First-principles data

## MgZn5O6 [P-3m1]
vdW-DF-cx results
volume: 10 Å^3/atom

## Sr2Al3 [Fdd2]
vdW-DF3-opt2 results
volume: 27 Å^3/atom

## PtPbSbO6 [P312]
MACE-MPA-0 (machine-learned potential) results
volume: 15 Å^3/atom

## TeSe2 [C2], at 2 GPa
r2SCAN+rVV10 results
volume: 27 Å^3/atom

## WRu3 [Pm-3m]
CHGNet 0.3.0 (machine-learned potential) results
volume: 14 Å^3/atom

## Ga4N3P [P3m1]
PBEsol results
volume: 13 Å^3/atom

## TaW2C2 [C2/m]
HSE12s results
volume: 12 Å^3/atom

## Sr2PdH4 [I4/mmm]
r²SCAN results
volume: 15 Å^3/atom

## LaBi2O4Br [P4/mmm]
PBEsol results
volume: 18 Å^3/atom

## Zr2TiAg3Zn3In3 [Cmm2]
PBEsol results
volume: 18 Å^3/atom

## Be4ZnSe5 [R3m]
r²SCAN results
volume: 18 Å^3/atom

## CsRbNa2Se2 [P4mm]
PBEsol results
volume: 32 Å^3/atom

## LiCuGa2Se3S [P1]
PBEsol results
volume: 21 Å^3/atom

## GaTe [R-3m]
HSE06+D3(BJ) results
volume: 29 Å^3/atom
experiment: GaTe (C2/m): volume 29.94 Å³/atom (diffraction)

## ordered Ga0.5In0.5Bi [R3m]
PBEsol results
volume: 35 Å^3/atom

## Mg4GaSn [P4/mmm]
PET-OMAD-S (machine-learned potential) results
volume: 24 Å^3/atom

## Zr4AlAsN2 [P-6m2]
AM05 results
volume: 16 Å^3/atom

## Sc2Co [I4/mcm]
CHGNet 0.3.0 (machine-learned potential) results
volume: 19 Å^3/atom
experiment: volume 19.04 Å³/atom (diffraction)

## Cu5In [C2/m]
PET-OMat-S (machine-learned potential) results
volume: 13 Å^3/atom

## Mg3AuZn2 [P4/mmm]
PBEsol results
volume: 17 Å^3/atom

## 1T-TaS2
rev-vdW-DF2 results
volume: 19 Å^3/atom
experiment: TaS2 (Fmm2): volume 35.06 Å³/atom (diffraction)

## ordered Sn0.125Ge0.125Si0.75 [Pmm2], at 2 GPa
PET-OMAD-S (machine-learned potential) results
volume: 21 Å^3/atom

## Ga5Al3Sb4As4 [Amm2], -1.5% uniaxial strain along [100]
PET-OMat-S (machine-learned potential) results
volume: 27 Å^3/atom

## In2Te [C2/m], -4.5% biaxial strain in the (001) plane
LDA results
volume: 28 Å^3/atom